Simulation summary

| Formula | Space group | System | measured | Functional | Result |
|---|---|---|---|---|---|
| TaNbMoP₃ (tantalum niobium molybdenum phosphide) | Amm2 | uniaxial strain ε = +2% along [100] | - | PET-MAD-S 1.6 (machine-learned potential) | energy difference ΔE with respect to the unstrained lattice 5.719 meV per atom; σ (uniaxial, tension positive) 6.105 GPa |
| α-elemental tin | - | - | - | DFT-r2SCAN | density of electronic states g(E) within roughly 0.2 eV on either side of the Fermi level 0.028 states/eV per atom |
| GaBN₂ | Pmm2 | at a pressure of 1.5 GPa | - | rev-vdW-DF2 | calculated VBM–CBM gap 2.31 eV |
| CdCl2-type cadmium dibromide | - | - | - | SevenNet-0+D3(BJ) (machine-learned potential) | mean atomic volume 29.2 A^3/atom |
| Sb₂B₃N₅ | R3m | uniaxial strain ε = -2% along [0001] | - | LAK | density of electronic states g(E) within roughly 0.2 eV on either side of the Fermi level 0.233 states/eV per atom |
| Ag-Zn-Al-Sn compound Ag₃Zn₃AlSn | Pm | with the lattice vectors of Ag₃Zn₃InSn | - | DFT-PBEsol | average nearest-neighbour interatomic distance 2.745 angstrom; mean Al-site bond distance (CN = 10) 2.987 angstrom |
| KNi₂Se₂ (potassium nickel selenide) | I4/mmm | (001)-plane biaxial strain: +2.4% | - | DFT-PBEsol | εzz (z normal to the (001) plane) -3.322 % |
| tetragonal perovskite CsAgF₃ | - | (001)-plane biaxial strain: +3% | - | MACE-MPA-0 (machine-learned potential) | energy difference ΔE with respect to the unstrained lattice 2.708 meV per atom; average in-plane stress (tensile positive) 0.666 GPa |
| TiWC₂ (titanium tungsten carbide) | R-3m | - | - | WC | mean atomic volume 10.2 A^3/atom |
| Cu3Co | P4/mmm | - | - | DFT-r2SCAN | calculated VBM–CBM gap 0.00 eV |
| high quartz (silicon(IV) oxide) | - | - | volume = 13.23 Å³/atom (diffraction) | RPBE | mean atomic volume 14.1 A^3/atom |
| Cu₃In₂AlO₆ (copper indium aluminum oxide) | C2/m | - | - | MACE-MPA-0 (machine-learned potential) | heat of formation -1.54 eV/atom |